* AlGaScHf (Imma): DFT-PBEsol (remark: doubtful: it includes the strain energy of another functional's geometry) Sc$_2$GaAl–Hf$_2$GaAl mixing energy (Cmmm endmembers as reference) 35.79 meV/atom
* SrSO3 (P21/m), (010) surface, 13.1 Å film: MACE-MPA-0 (machine-learned potential) surface energy 0.5 J m-2
* LuYSi$_2$O$_7$ (C2): MACE-MPA-0 (machine-learned potential) G$_{Hill}$ 63.67 GPa, Young's modulus (Voigt–Reuss–Hill average) 166.1 GPa, highest Γ-point phonon frequency of the simulation cell 1039 1/cm, Lu$_2$Si$_2$O$_7$–Y$_2$Si$_2$O$_7$ mixing energy (C2/m endmembers as reference) -0.733 meV/atom
* OsSe$_2$ (Pnnm): SevenNet-l3i5 (machine-learned potential) formation energy -0.2 eV/atom [experiment: OsSe2 (Pa-3): formation enthalpy = -136 kJ/mol, or -0.4698 eV/atom (powder, 298 K, torsion effusion decomposition pressures)]
* Zn2Al5 (C2/m), Hg substituting for Zn, 1 in 10: PBE+D3 D(E) averaged from about 0.4 eV below to about 0.4 eV above E$_F$ 0.357 states/eV per atom
* WPdO$_4$ (Cmmm): rev-vdW-DF2 formation energy -1.5 eV/atom
* In$_2$CdSe$_4$ (Aem2), Sn on the In site (SnIn) (site 1 of 2), with 25% tin: DFT-PBEsol calculated E$_{LUMO}$ − E$_{HOMO}$ 0.000 eV
* AlInNSb (P3m1): AM05 calculated band-gap energy 0.0 eV
* Ga$_2$Sc$_2$YN$_5$ (R-3m), neutral antisite Y on the Sc sublattice (YSc), 30 atoms per supercell: DFT-PBEsol mean radial displacement of the defect's first coordination shell (positive outward) 0.079 angstrom, maximum change in position of a host atom 0.097 angstrom
* (1 1 0)-oriented zinc-blende GaP surface, 9.7 Å thick layer: revPBE ionization potential 5.3 eV [experiment: ionisation energy = 6.01 eV ((110) face)]
* Mo$_2$MnMgN$_4$ (P-3m1), C on the N site (CN) (next to 3 Mn and 3 Mo), with 25% carbon: WC D(E) averaged from about 0.4 eV below to about 0.4 eV above E$_F$ 0.336 states/eV per atom, spin polarisation near the Fermi level -8.76 %, total magnetic moment per cell 2.568 μ_B, highest spin moment of any atom 2.490 μ_B
* PdSe2 (Pa-3), (010) surface, 12.5 Å film: PET-OMAD-S (machine-learned potential) surface energy 0.3 J m-2
* γ-Si3N4 (Fd-3m): HSEsol calculated largest spacing between adjacent energy levels near the Fermi level 4.575 eV, calculated E$_{LUMO}$ − E$_{HOMO}$ 4.575 eV [experiment: band gap = 5.05 eV (γ, spinel, direct)]
* I-WCu$_2$S$_4$, 2D slab, 1L: DFT (LDA) CBM depth below vacuum 4.1 eV
* Y$_2$GaN$_3$ (P3m1), S on the N site (SN) (next to 4 Y), 1/12 substitution: DFT-PBE calculated largest spacing between adjacent energy levels near the Fermi level 0.510 eV, calculated E$_{LUMO}$ − E$_{HOMO}$ 0.000 eV
* Hf2TiC3 (P-3m1), (10-10) surface, 5.5 Å film: DFT-r2SCAN surface energy 4.0 J m-2
* VHfSe$_4$ (P2/m): DFT (LDA) magnetic moment 0.2 μ_B/atom
* Al$_4$SrO$_7$ (C2/c), neutral interstitial Sr (Sr$_{\mathrm{i}}$), 24 atoms per supercell: revPBE calculated largest spacing between adjacent energy levels near the Fermi level 2.736 eV, calculated E$_{LUMO}$ − E$_{HOMO}$ 2.736 eV [experiment: Al4SrO7 (C2/c): optical gap = 5.11 eV (powder, doped with 15% Dy3+, combustion synthesis, UV absorption)]
* MoW$_2$Si$_6$ (C222), neutral antisite W on the Mo sublattice (WMo), 36 atoms per supercell: DFT-PBEsol calculated E$_{LUMO}$ − E$_{HOMO}$ 0.000 eV
* AlSb (P3m1), Sn on the Al site (SnAl), 1/18 substitution: HSE06+D3(BJ) highest spin moment of any atom 0.141 μ_B
* (0 1 0)-oriented VSi surface (Amm2), 6.0 Å thick layer: CHGNet 0.3.0 (machine-learned potential) (remark: doubtful) surface energy 1.7 J m-2
* PbSiAs$_2$ (R3m), 2D slab, 2-layer stack: PBE+D3(BJ) cleaving energy 0.3 J m-2
* Al$_3$PAsSb (Cm), neutral vacancy on the Sb sublattice (VSb), 36-atom cell, chemical potentials of the pure elements: SCAN (remark: doubtful: it includes the strain energy of another functional's geometry) ΔE$_f$ 3.4 eV
* ordered Si$_{0.25}$Ge$_{0.75}$O$_2$ (C2): DFT-PBEsol (remark: doubtful: it includes the strain energy of another functional's geometry) formation energy -2.0 eV/atom
* (0 0 1)-oriented Al$_{12}$Mo surface (Im-3), 3.8 Å thick layer: DFT-PBE avg. NN distance r$_{NN}$ 2.698 angstrom, slab thickness between the outermost nuclei 2.741 angstrom, shortest nearest-neighbor distance 2.678 angstrom
* CdZn3S2Se2 (P3m1): DFT-PBE cell length a 4.015 angstrom, cell parameter along the c axis 13.32 angstrom, volumetric mass density 4.740 g/cc, avg. NN distance r$_{NN}$ 2.441 angstrom, shortest nearest-neighbor distance 2.364 angstrom
* (1 1 0)-oriented PtCu surface (P4/mmm), 7.8 Å thick layer: DFT-PBE surface energy 1.7 J m-2
* (11-20)-oriented SrBa$_2$Si$_6$ surface (P-3m1), 4.0 Å thick layer: DFT-PBEsol surface energy 0.8 J m-2
* GeSi9C4 (Cm), neutral C-on-Si antisite (site 9 of 9), 42-atom cell: GFN1-xTB (tight binding) D(E) averaged from about 0.4 eV below to about 0.4 eV above E$_F$ 0.119 states/eV per atom
* ordered ScSbSeS$_{0.5}$Te$_{1.5}$, 2D slab: DFT-PBEsol alloy formation energy referenced to the corresponding Sc$_2$Sb$_2$Se$_3$Te$_3$ and Sc$_2$Sb$_2$S$_3$Te$_3$ sheets -3.296 meV/atom
* GaAs (P3m1): PBE0@PBE calculated largest spacing between adjacent energy levels near the Fermi level 2.146 eV, calculated E$_{LUMO}$ − E$_{HOMO}$ 2.146 eV [experiment: GaAs (phase not stated): band gap = 1.43 eV (near room temperature)]
* Cd2ZnTe3 (Imm2): PET-OMAD-S (machine-learned potential) V/N 32 Å³/atom